## GaLiC in P63/mmc
MACE-MPA-0 (machine-learned potential) results
formation energy from the elements: 0.23 eV per atom

## Zn3CuO4 in Cm
LDA results
remark: doubtful: it includes the strain energy of another functional's geometry
formation energy from the elements: -1.34 eV per atom

## BAlAsSb in R3m
SevenNet-l3i5 (machine-learned potential) results
bulk modulus B_0: 67 GPa

## PdNi3 in Pm-3m, in the unit cell of PdPt3
WC results
net magnetization: 0.66 μB per atom
measured: unstrained Ni0.75Pd0.25 (alloy, Fm-3m): saturation moment per atom = 0.59 μB